Ca3Ag2Al7 (R-3m): calculated and measured properties

Volume. Measurements give 20.31 Å³/atom (diffraction). Calculations give 20.17 Å³/atom with r2SCAN, 19.85 Å³/atom with PET-OMAD-S (machine-learned potential), 19.93 Å³/atom with PBEsol and 20.52 Å³/atom with PBE.

Lattice constant c. Experiment gives 26.788 Å (diffraction). Calculations give 26.72 Å with r2SCAN.

Lattice constant a. Measurements give 5.614 Å (diffraction). Calculations give 5.603 Å with r2SCAN.